Computed values

Formula, Space group, Case, lab value, Method, Result
trigonal B₃PAsSb, P3m1, -, -, DFT (PBE), bulk modulus 122 GPa
rhombohedral Ge₅SiN₈, R-3m, -2.4% [1-100] uniaxial strain, -, DFT (PBEsol), computed smallest direct gap 1.911 eV
orthorhombic Zn₂Ga₂Sr, Imm2, -, -, DFT-LDA, computed band gap 0.00 eV
orthorhombic Ta₂O₅, Pmm2, +2.25% [001]/[100] shear strain, "unstrained Ta2O5 (Amm2): band gap 4.0 eV (powder, diffuse reflectance)", HSE06@PBE, computed band gap 3.85 eV
anatase-type IrO₂, -, -, -, r2SCAN meta-GGA, density of states within about 0.2 eV of the Fermi level 0.585 states/eV per atom; shear modulus (Hill average) 81.73 GPa; Young's modulus (Hill average) 217.5 GPa; energy relative to the rutile structure 318.4 meV/atom; Poisson's ratio (Hill average) 0.331; longitudinal speed of sound in a polycrystal 5.602 km/s
orthorhombic Se, Pbam, -, -, DFT-LDA, density of states within about 0.2 eV of the Fermi level 0.450 states/eV per atom; energy relative to the C2/m structure 0.64 meV/atom
rhombohedral Al₂PAs, R3m, -3% [0001] uniaxial strain, -, HSE06@PBE, computed band gap 1.91 eV
orthorhombic Ti₂SrBaO₆, Imm2, -, -, SevenNet-0 (machine-learned potential), volume 13.0 Å³/atom
cubic AlNi₂Ga, Fm-3m, -, -, PET-OMat-S (machine-learned potential), shear modulus (Hill average) 56.71 GPa; Young's modulus (Hill average) 151.7 GPa; elastic constant C11 186.0 GPa; elastic constant C12 140.9 GPa; elastic constant C44 103.2 GPa; Poisson's ratio (Hill average) 0.338
trigonal Sn₇Zr₁₀, P-31m, -, -, SCAN, density of states within about 0.4 eV of the Fermi level 0.611 states/eV per atom
HfNb3O8, Immm, at 12 GPa, -, PW91, density of states within about 0.4 eV of the Fermi level 0.465 states/eV per atom
trigonal BiSbS₂, P3m1, -, -, PBE+D3(BJ), formation energy -0.29 eV/atom